First-principles data

[HSE06] tetragonal Ba2Cr3As2O2 [I4/mmm, no. 139]: calculated band gap = 0.00 eV
[r2SCANh] Cu2HgSnS4 [I-42m]: calculated band gap = 0.59 eV; vs measured: band gap = 0.9 eV (powder, diffuse reflectance)
[r2SCAN] BaMg31Ru32P32 [Cm], no spin: calculated band gap = 0.00 eV
[G0W0 with spin-orbit coupling] tetragonal MgZnS2 [P-4m2, no. 115]: calculated band gap = 4.51 eV
[HSE06] TiSnO4 [Pmn21]: calculated band gap = 3.50 eV
[HSE06] rhombohedral Sb2SiSe4 [R3m, no. 160]: calculated band gap = 0.14 eV
[HSE06] stannite Ag2ZnSiSe4 [I-42m]: calculated band gap = 1.45 eV
[HSE06] tetragonal ZnGeTeO6 [P4_2nm, no. 102]: calculated band gap = 2.65 eV
[r2SCAN+rVV10] orthorhombic Al2SeO6 [Pnnm, no. 58]: calculated band gap = 3.49 eV
[DD-r2SCANH with spin-orbit coupling] rhombohedral Ba3V2O8 [R-3m, no. 166]: calculated band gap = 6.65 eV; vs measured: optical gap = 3.57 eV (powder, diffuse reflectance edge)
[HSEsol] Hg3In2Se6 [C2]: calculated band gap = 0.94 eV
[HSE06] monoclinic MgSO4·H2O [C2/c, no. 15]: calculated band gap = 7.77 eV
[HSE06] rhombohedral Lu3AlO6 [R-3, no. 148]: calculated band gap = 6.13 eV
[DD-RSH-CAM with spin-orbit coupling] tetragonal Cd5OS4 [I-4, no. 82]: calculated band gap = 2.23 eV
[r2SCAN] orthorhombic La4Mg3Ag10 [Cmce, no. 64]: calculated band gap = 0.00 eV
[r2SCANh] monoclinic Sn7RuO16 [C2, no. 5]: calculated band gap = 1.61 eV
[r2SCAN+rVV10] Mg2PN3 [Cmc21]: calculated band gap = 4.32 eV; vs measured: band gap = 5.0 eV (powder, diffuse reflectance)
[r2SCANh] cubic Ag24(AsO4)(PO4)7 [I23, no. 197]: calculated band gap = 1.40 eV
[r2SCAN] tetragonal Mo2RuB2 [P4/mbm, no. 127]: calculated band gap = 0.00 eV
[r2SCAN+rVV10] rhombohedral SmAg3Te3 [R-3, no. 148] (remark: 4f levels left out): calculated band gap = 1.34 eV
[HSE06] trigonal Cs24Pr8ScSb15O48 [P3m1, no. 156] (remark: 4f levels left out): calculated band gap = 3.16 eV
[HSE06] LaI2F [P63/mmc]: calculated band gap = 3.70 eV
[G0W0 with spin-orbit coupling] orthorhombic CaTeO3 [Pca2_1, no. 29]: calculated band gap = 5.78 eV
[r2SCAN] tetragonal Sr4ZnO5 [I4, no. 79]: calculated band gap = 3.19 eV